When CeIr₅ (P6/mmm, #191) (20 GPa) is calculated with DFT-r2SCAN, the lattice constant a is 5.131 Å, the lattice constant c is 4.264 Å, the density is 18.80 g/cm³, the mean distance to the nearest neighbour is 2.642 Å, the shortest distance from Ir to its first shell of neighbours is 2.566 Å and the longest distance from Ir to its first shell of neighbours is 2.596 Å. Experiment gives CeIr5 (P6/mmm) at ambient pressure a = 5.282, c = 4.328 Å (diffraction).